compound, space group, experiment, theory, result
ZnSO4, I-4, ZnSO4 (Pnma): volume 11.48 Å³/atom (diffraction), DFT (r2SCAN), cell volume per atom 14.9 Å3/atom
monoclinic Zr₅TiN₆(131) slab, "C2/m, #12", -, DFT (r2SCAN), work function Φ 2.20 eV
orthorhombic Ca₅Al₂(121) slab, "Ibam, #72", -, DFT (r2SCAN), γ_surf 0.52 J/m2
orthorhombic SrGe₆N₈, "Imm2, #44", -, DFT (r2SCAN), crystallographic density Dx 5.17 g/cc; decomposition energy (negative if stable) -15 meV atom⁻¹; cohesive energy 4.55 eV/atom